monoclinic NbTaSc2O8 (space group P2), applied [010]–[100] shear of +2.25% by DFT-PBE => conduction-band effective mass 2.09 m0
cubic Si3Sb4 (space group Fd-3m) by MACE-MPA-0 (machine-learned potential) => shear modulus (VRH average) 12.92 GPa, VRH-averaged elastic modulus E 35.61 GPa, single-crystal elastic constant C11 59.61 GPa, single-crystal elastic constant C12 43.04 GPa, single-crystal elastic constant C44 17.42 GPa, Poisson's ratio νH in the Hill approximation 0.378
trigonal In2PAs (space group P3m1) by hybrid DFT (HSE06) => computed VBM–CBM gap 0.42 eV
cubic In2RuLi (space group Fm-3m) by DFT-PBE => cell volume per atom 17.3 Å3/atom [measured: volume 16.69 Å³/atom (diffraction)]